Benchmark for PbAs2O6 (P-31m)

Lattice constant c: calculated: DFT (r2SCAN) 5.523 Å; hybrid DFT (HSE06) 5.544 Å; DFT (PBE) 5.561 Å; DFT (PBEsol) 5.478 Å | experiment: 5.504 Å (powder X-ray diffraction); 5.49 Å (PbSb2O6 type)
Lattice constant a: calculated: DFT (PBEsol) 4.925 Å; DFT (r2SCAN) 4.895 Å; DFT (PBE) 4.976 Å; hybrid DFT (HSE06) 4.881 Å | experiment: 4.87 Å (PbSb2O6 type)
Density: calculated: HSEsol 6.75 g/cm³; DFT (PBEsol) 6.538 g/cm³; r2SCAN+rVV10 6.64 g/cm³; hybrid DFT (HSE06) 6.59 g/cm³; DFT (r2SCAN) 6.57 g/cm³; DFT (PBE) 6.309 g/cm³; HSE06+D3 6.74 g/cm³ | experiment: 6.42 g/cm³ (288 K, specific gravity 15/15 C, crystalline salt)